Calculated properties

| formula | symmetry | case | functional | remark | result | experimental value |
|---|---|---|---|---|---|---|
| Ag2PtCuAl2 | C2 | on the lattice of Ir2PtCuAl2 | SOGGA11 | - | near-Fermi-level density of states (DOS, window half-width ≈ 0.2 eV) 0.270 states/eV per atom | - |
| In4PN2Sb | Pm | - | HSE06 | - | near-Fermi-level density of states (DOS, window half-width ≈ 0.2 eV) 0.118 states/eV per atom | - |
| TaNbMo8 | Cmmm | +1% biaxial strain in the (001) plane | PBEsol | doubtful | near-Fermi-level density of states (DOS, window half-width ≈ 0.2 eV) 0.499 states/eV per atom | - |
| TiTaIr2 | Pm | - | HSE06 | - | near-Fermi-level density of states (DOS, window half-width ≈ 0.2 eV) 0.401 states/eV per atom; ⟨vF⟩ 4.670 10⁵ m/s | - |
| ScAgCuGa | F-43m | - | r2SCAN+rVV10 | - | near-Fermi-level density of states (DOS, window half-width ≈ 0.2 eV) 0.330 states/eV per atom; ⟨vF⟩ 6.398 10⁵ m/s | - |
| In3AlPSb3 | P3m1 | - | PBEsol | - | near-Fermi-level density of states (DOS, window half-width ≈ 0.2 eV) 0.063 states/eV per atom; G_Hill 21.43 GPa; Young's modulus E in the Hill approximation 56.02 GPa; elastic stiffness constant C11 76.03 GPa; elastic stiffness constant C12 36.62 GPa; elastic stiffness constant C13 28.22 GPa | - |
| Rh2Ni3 | Immm | - | MS-PBEl | - | near-Fermi-level density of states (DOS, window half-width ≈ 0.2 eV) 1.055 states/eV per atom; degree of spin polarisation around EF -45.65 %; largest single-site spin moment (m_max) 0.895 μB | - |
| TaPtCuZn | F-43m | - | HSE06 | - | near-Fermi-level density of states (DOS, window half-width ≈ 0.2 eV) 0.151 states/eV per atom; ⟨vF⟩ 3.189 10⁵ m/s; G_Hill 43.50 GPa; Young's modulus E in the Hill approximation 121.7 GPa; elastic stiffness constant C11 213.2 GPa; elastic stiffness constant C12 193.2 GPa | - |
| VRhZn | P4/nmm | -1% biaxial strain in the (001) plane | HSE06 | doubtful: the average over energy may be far from the value at the Fermi level itself, and can even change the other way | near-Fermi-level density of states (DOS, window half-width ≈ 0.2 eV) 0.298 states/eV per atom | - |
| Sr2Au3Si | R-3m | - | HSE06 | - | near-Fermi-level density of states (DOS, window half-width ≈ 0.2 eV) 0.345 states/eV per atom | - |
| TiPt6Pd | P4/mmm | at 15 GPa | rMS-RPBEl | - | near-Fermi-level density of states (DOS, window half-width ≈ 0.2 eV) 0.835 states/eV per atom | - |
| Cu5Ni | P4/mmm | - | PBEsol | - | near-Fermi-level density of states (DOS, window half-width ≈ 0.2 eV) 0.478 states/eV per atom | - |
| LaZn3Ge | Cm | on the lattice of LaAu3Ge | BEEF-vdW | doubtful: it relaxed to a cell whose proportions differ from the given one's by over 8% | near-Fermi-level density of states (DOS, window half-width ≈ 0.2 eV) 0.589 states/eV per atom | - |
| Au4InSn3 | Pmm2 | - | optPBE-vdW | - | near-Fermi-level density of states (DOS, window half-width ≈ 0.2 eV) 0.368 states/eV per atom | - |
| MgZr2Rh | P4mm | +1.5% uniaxial strain along [110], other dimensions held | optB88-vdW | - | near-Fermi-level density of states (DOS, window half-width ≈ 0.2 eV) 0.521 states/eV per atom; ⟨vF⟩ 3.935 10⁵ m/s; total energy per atom referenced to zero strain 2.189 meV per atom; σ (uniaxial, tension positive) 2.403 GPa | - |
| HfZrMoRh | P4mm | - | PBEsol | - | near-Fermi-level density of states (DOS, window half-width ≈ 0.2 eV) 0.818 states/eV per atom; ⟨vF⟩ 3.350 10⁵ m/s | - |
| B3AlP3As | Amm2 | - | WC | - | near-Fermi-level density of states (DOS, window half-width ≈ 0.2 eV) 0.057 states/eV per atom | - |
| D019 Mn3Ge | - | - | HSE06 | - | near-Fermi-level density of states (DOS, window half-width ≈ 0.2 eV) 0.518 states/eV per atom; degree of spin polarisation around EF -53.07 %; largest single-site spin moment (m_max) 4.281 μB | ordered moment = 2.2 μB (hexagonal, breathing kagome, for Mn, 10 K, polarized neutron diffraction) |
| Ga2AlAs3 | P-3m1 | on the lattice of In2AlAs3 | WC | - | near-Fermi-level density of states (DOS, window half-width ≈ 0.2 eV) 0.590 states/eV per atom | - |
| Ta3NbRh4In2 | Amm2 | +1.6% biaxial strain in the (010) plane | LDA (VWN) | - | near-Fermi-level density of states (DOS, window half-width ≈ 0.2 eV) 0.743 states/eV per atom | - |
| Ta3MoSi2C2 | P3m1 | on the lattice of Ta3MoGa2C2 | r2SCAN | - | near-Fermi-level density of states (DOS, window half-width ≈ 0.2 eV) 0.485 states/eV per atom | - |
| TaAuAg | P4/nmm | - | LDA | - | near-Fermi-level density of states (DOS, window half-width ≈ 0.2 eV) 0.409 states/eV per atom | - |
| AlB3P2As2 | P3m1 | +2% biaxial strain in the (0001) plane | revTPSS | - | near-Fermi-level density of states (DOS, window half-width ≈ 0.2 eV) 0.093 states/eV per atom | - |
| Ti2FeIr2PdAl2 | P-4m2 | - | LAK | - | near-Fermi-level density of states (DOS, window half-width ≈ 0.2 eV) 0.410 states/eV per atom; degree of spin polarisation around EF 20.76 %; largest single-site spin moment (m_max) 1.945 μB | - |
| TiIrCoAl | F-43m | at 8 GPa | PBEsol | doubtful: the average over energy may be far from the value at the Fermi level itself, and can even change the other way | near-Fermi-level density of states (DOS, window half-width ≈ 0.2 eV) 0.403 states/eV per atom; degree of spin polarisation around EF 61.86 % | - |
| NbMoGe2Si2 | Amm2 | - | PBEsol | - | near-Fermi-level density of states (DOS, window half-width ≈ 0.2 eV) 0.303 states/eV per atom; G_Hill 145.9 GPa; Young's modulus E in the Hill approximation 345.7 GPa; ν (Hill average) 0.185; polycrystalline longitudinal sound velocity 7.146 km s⁻¹; shear sound speed (polycrystalline) 4.443 km s⁻¹ | - |
| Ba2N2F | C2/c | - | HSE06 | doubtful: a missing or small moment may come from starting with too little spin, or none | near-Fermi-level density of states (DOS, window half-width ≈ 0.2 eV) 0.137 states/eV per atom | - |
| NiAs-type AlAs | P63/mmc | - | PBEsol | - | near-Fermi-level density of states (DOS, window half-width ≈ 0.2 eV) 0.208 states/eV per atom; ⟨vF⟩ 6.649 10⁵ m/s; G_Hill 36.49 GPa; Young's modulus E in the Hill approximation 96.49 GPa; energy difference ΔE with respect to the zincblende phase 172.4 meV per atom; ν (Hill average) 0.322 | AlAs (F-43m): shear modulus = 42.4 GPa, Young's modulus = 116 GPa; AlAs (zincblende, F-43m): Poisson's ratio = 0.3 |
| Mg2Si3 | Pnnm | - | PBEsol | doubtful | near-Fermi-level density of states (DOS, window half-width ≈ 0.2 eV) 0.459 states/eV per atom | - |
| MoSn2 | I4/mcm | - | rSCAN | - | near-Fermi-level density of states (DOS, window half-width ≈ 0.2 eV) 0.429 states/eV per atom | - |
| V2Au | C2/m | - | r2SCAN+SOC | - | near-Fermi-level density of states (DOS, window half-width ≈ 0.2 eV) 0.941 states/eV per atom | - |
| CoPdNi4 | F-43m | - | PBEsol | - | near-Fermi-level density of states (DOS, window half-width ≈ 0.2 eV) 1.564 states/eV per atom; degree of spin polarisation around EF -71.06 %; G_Hill 92.44 GPa; Young's modulus E in the Hill approximation 242.0 GPa; elastic stiffness constant C11 311.9 GPa; elastic stiffness constant C12 160.9 GPa | - |